Compound, Space group, Case, Functional, Remark, Result, observed
In2AlP3, "P-3m1, #164", "P-3m1-ordered, unlike-pair fraction 17%", DFT (PBE), -, mean density of states in a window of roughly ±0.4 eV centred on E_F 0.400 states/eV per atom; total energy with respect to the P-3m1 configuration with 33% unlike-atom pairs 4.746 meV per atom, -
ordered Mg0.5Zn0.5Te, "P3m1, #156", -, DFT (PBE), doubtful, mean high-frequency relative permittivity 7.113; long-wavelength refractive index n_∞ averaged over polarisation directions 2.667, -
Hg5S2Se2Te, "I-4m2, #119", -, PET-OMat-S (machine-learned potential), -, formation energy from the elements -0.1 eV atom⁻¹, -
Pb2SnTiO6, "P4/mmm, #123", -, DFT (PBE), -, formation energy from the elements -1.8 eV atom⁻¹, -
L21 MnNi2Sb, -, -, DFT (r2SCAN), -, bulk modulus 150 GPa, -
zinc-blende NbN, F-43m, -, revPBE, doubtful: it includes the strain energy of another functional's geometry, formation energy from the elements -0.6 eV atom⁻¹, NbN (phase not stated): formation enthalpy = -59 kcal/mol (298 K)
SrZrO3, Imma, -, DFT (PBEsol), without LO-TO splitting, ω_max(Γ) 788 cm-1, -
HP3-silicon disulfide, -, "(001) in-plane biaxial strain of +1.5%, no out-of-plane cell relaxation", DFT (r2SCAN), -, calculated E_gap 3.7 eV, -
PbSiBi2, R3m, -, SCAN, -, cell volume per atom 36 Å^3/atom, -
Hf4CAs4, "I4/mmm, #139", -, PET-OMat-S (machine-learned potential), -, Hill shear modulus 14.34 GPa; modulus of elasticity (Hill average) 40.72 GPa; single-crystal elastic constant C11 135.8 GPa; single-crystal elastic constant C12 76.39 GPa; single-crystal elastic constant C13 56.34 GPa; single-crystal elastic constant C33 118.8 GPa, -
Fe3Au3O8, R32, -2% biaxial strain in the (0001) plane, DFT (PBEsol), -, mean density of states in a window of roughly ±0.4 eV centred on E_F 0.585 states/eV per atom; spin polarization around the Fermi energy -56.85 %; largest on-site spin moment 2.405 Bohr magnetons, -
alpha-cristobalite SiO2, P41212, -, PBEsol+D3, -, calculated E_gap 5.5 eV, SiO2 (phase not stated): band gap = 9.0 eV (300 K)
In4PbSi, "R3m, #160", -, DFT (PBEsol), -, formation energy from the elements 0.2 eV atom⁻¹, -
rhombohedral chromium(III) selenide, -, "(0001) in-plane biaxial strain of +2.4%, no out-of-plane cell relaxation", SevenNet-l3i5 (machine-learned potential), -, E(ε) − E(0) 10.91 meV per atom; average in-plane stress (tensile positive) 3.395 GPa, -
molybdenum (Mo), -, -, DFT (PBE), -, "mean density of states in a window of roughly ±0.2 eV centred on E_F 0.635 states/eV per atom; Fermi-surface average of v_F 7.807 10⁵ m/s; Drude ħω_p (rms average over x, y and z) 8.533 eV; orientation-averaged ρλ product 6.095 10⁻¹⁶ Ω m²", "plasma energy = 5.78 eV (from infrared Drude fit, optical); Mo (Im-3m): product of resistivity and mean free path = 6.2 10⁻¹⁶ Ω m² (film, 295 K, by Fuchs' model, Fuchs-Sondheimer fit of resistivity against thickness)"
nickel (Ni), -, spin-unpolarized, DFT (PBEsol), -, ΔE relative to the ferromagnetic (FM) start 60.53 meV per Ni atom, -